KScTeSe in P1
functional: PET-OMat-S (machine-learned potential)
isotropic aggregate V_S: 2.253 km s⁻¹
Debye temperature from elastic constants: 239.8 K

YNiGa2Al4 in P4/mmm
functional: PBEsol
lowest q = 0 optical phonon frequency ν_opt (minus sign if imaginary): 56.13 cm⁻¹

MgGe3S2Se2 in R-3m
functional: HSE06
average volume per atom: 20.6 Å³/atom

rock-salt GaTe in Fm-3m
functional: PET-OMat-S (machine-learned potential)
remark: without LO-TO splitting
highest optical phonon frequency at Γ: 68 cm⁻¹
expt.: GaTe (C2/m): highest zone-centre phonon = 284 cm⁻¹ (Raman scattering)